Mo3SSe4Te (Cm) (-2.4% biaxial strain in the (100) plane) was studied in PET-OMat-S+D3(BJ) (machine-learned potential), where its V/N equals 19.7 Å3/atom.
Measurements on unstrained Ni3Co (alloy, Fm-3m) find an ordered moment of 1.9 μB (for Co, neutron diffuse scattering). Within PBEsol, L12 Ni3Co (+2.4% biaxial strain in the (001) plane, other dimensions held) is found to have an electronic DOS in a window of about ±0.2 eV centered on the Fermi energy of 1.593 states/eV per atom, a ⟨v_F⟩ of 2.109 10⁵ m/s, an electron spin polarization in an energy window around E_F of -79.93 %, a maximum local spin moment of 1.751 Bohr magnetons, a ΔE vs. the undeformed cell of 18.37 meV per atom and a half-trace of the in-plane stress tensor (compression negative) of 10.77 GPa.
Within PBEsol, CaZrP2 (R-3m) is found to have a frequency of the lowest Γ-point optical mode (negative values denote imaginary frequencies) of 157.0 cm^-1, a basal-plane resistivity due to electron-phonon scattering at 300 K of 25.10 μΩ·cm, a c-axis resistivity due to electron-phonon scattering at 300 K of 33.04 μΩ·cm, a λ of 0.176 and an electronic MFP λ_e (T = 300 K) of 15.42 nm.
PbSi2CGe2 (Imm2) was studied in PBEsol, where its electronic DOS in a window of about ±0.2 eV centered on the Fermi energy equals 0.351 states/eV per atom.
Ba2AlNbO6 (Fm-3m) was studied in PBEsol, where its V/N equals 12.5 Å3/atom.
SrCd2Ga2 (I4/mmm) was studied in PBEsol+D3, where its theoretical band-gap energy equals 0.00 eV.
ZnAl2Se3S (Cm) was studied in PBEsol, where its static relative permittivity equals 9.2.
Within PET-OMAD-S (machine-learned potential), Cs2PtCl2Br2 (Pmm2) (-3% biaxial strain in the (001) plane, other dimensions held) is found to have a ΔE vs. the undeformed cell of 6.244 meV per atom and a half-trace of the in-plane stress tensor (compression negative) of -0.955 GPa.
Within WC, HfMoTiN3 (P-3m1) is found to have an electronic DOS in a window of about ±0.4 eV centered on the Fermi energy of 0.501 states/eV per atom.
Within PET-OMat-S (machine-learned potential), ordered Cs1.5Rb0.5Te (P-4m2) (-0.75% biaxial strain in the (001) plane) is found to have a V/N of 58.5 Å3/atom.
Ruddlesden–Popper cesium tetrachlorocadmate was studied in PBEsol (remark: without LO-TO splitting), where its highest optical phonon frequency at Γ equals 235 cm^-1.
Within r²SCAN, InFeB2O6 (R-3) (+2% uniaxial strain along [11-20]) (remark: not the ground state) is found to have a maximum local spin moment of 4.130 Bohr magnetons, a ΔE vs. the undeformed cell of 3.216 meV per atom and an applied uniaxial stress (σ > 0 for tension) of 5.304 GPa.
Within PET-OMAD-S (machine-learned potential), CdSn2Se2Te (P3m1) is found to have a formation energy of -0.39 eV/atom.
As measured, HgMoO4 (C2/c) has a = 11.282, b = 6.055, c = 5.154 Å (structure determination, on the paper's own axes). Within r²SCAN, HgMoO4 (mercury(II) molybdate) (C2/c) (+1.6% uniaxial strain along [100]) (remark: doubtful: two programs disagree under PBEsol) is found to have a cell parameter a of 11.46 Å.
Within SCAN+rVV10, ordered Cs0.5Rb0.5Cl (P4/mmm) is found to have a theoretical smallest valence-to-conduction band gap at the same k-point of 5.996 eV.
Cd2ZrO4 (Imma) was studied in PBEsol, where its CBM effective mass equals 0.30 mₑ.
YSn (P2_1/m) was studied in rev-vdW-DF2, where its V/N equals 27.2 Å3/atom.
Within PBEsol, InAl3P3Bi (P3m1) (at 1.5 GPa) is found to have a frequency of the lowest Γ-point optical mode (negative values denote imaginary frequencies) of 33.06 cm^-1.
ordered MgPbS0.5Se1.5 (P3m1) was studied in rVV10, where its V/N equals 32.0 Å3/atom.
V6NbMo (Amm2) was studied in r²SCAN, where its calculated density equals 7.262 g/cm^3, its mean nearest-neighbour (NN) spacing equals 2.575 Å, its cell parameter a equals 4.327 Å, its lattice parameter b equals 6.109 Å, its c lattice constant equals 8.556 Å and its mean Nb-site bond distance (CN = 8) equals 2.650 Å.
Within MS1, MgLa2HfO6 (C2/m) is found to have a theoretical smallest valence-to-conduction band gap at the same k-point of 4.791 eV.
Within PET-OMAD-S (machine-learned potential), Ge2SeTe (R-3m) (remark: without LO-TO splitting) is found to have a highest optical phonon frequency at Γ of 177 cm^-1.
Ba2RuTlO6 (Fm-3m) (on the lattice of Ba2RuAlO6) was studied in MACE-MPA-0 (machine-learned potential), where its frequency of the lowest Γ-point optical mode (negative values denote imaginary frequencies) equals -141.7 cm^-1.
Nb2B3 (Imm2) (on the lattice of W2B3) was studied in PBEsol, where its electronic DOS in a window of about ±0.2 eV centered on the Fermi energy equals 0.418 states/eV per atom, its intraband plasma frequency ω_p (isotropic average) equals 4.550 eV and its direction-averaged ρλ equals 10.25 10⁻¹⁶ Ω m².
Within PBEsol, MnZn2CoSe4 (P-42m) (remark: doubtful) is found to have a frequency of the lowest Γ-point optical mode (negative values denote imaginary frequencies) of 57.69 cm^-1.
FePt2Ni (P4/mmm) (+1% biaxial strain in the (001) plane, other dimensions held) was studied in r²SCAN+rVV10, where its magnetic moment equals 1.29 μB/atom.
PtIn4 (Pm-3m) was studied in PET-OMat-S (machine-learned potential), where its V/N equals 28.7 Å3/atom.
Within PBEsol, In2SiSTe2 (P3m1) (remark: doubtful: it relaxed to a cell whose proportions differ from the given one's by over 8%) is found to have an electronic DOS in a window of about ±0.2 eV centered on the Fermi energy of 0.420 states/eV per atom, an isotropic shear modulus μ (Hill approximation) of 12.93 GPa, a VRH-averaged elastic modulus E of 35.38 GPa, a C11 of 77.30 GPa, a C12 of 40.34 GPa and a C13 of 36.04 GPa.
Ga2GeTe (I-42d) was studied in PBEsol (remark: doubtful: the gap is so narrow that the bands may be inverted), where its hole conductivity effective mass (directional harmonic mean) equals 0.045 mₑ.
ZrPdSi (P-62m) was studied in LDA, where its electronic DOS in a window of about ±0.2 eV centered on the Fermi energy equals 0.447 states/eV per atom.
Within PBEsol, Ti2W7 (P-3m1) is found to have a frequency of the lowest Γ-point optical mode (negative values denote imaginary frequencies) of 104.7 cm^-1, a basal-plane resistivity due to electron-phonon scattering at 300 K of 7.303 μΩ·cm, a c-axis resistivity due to electron-phonon scattering at 300 K of 9.646 μΩ·cm, a λ of 0.308 and an electronic MFP λ_e (T = 300 K) of 11.17 nm.
Within r²SCAN, In7N3Sb4 (R3) (at 4 GPa) is found to have a relative volume variation of -5.088 %.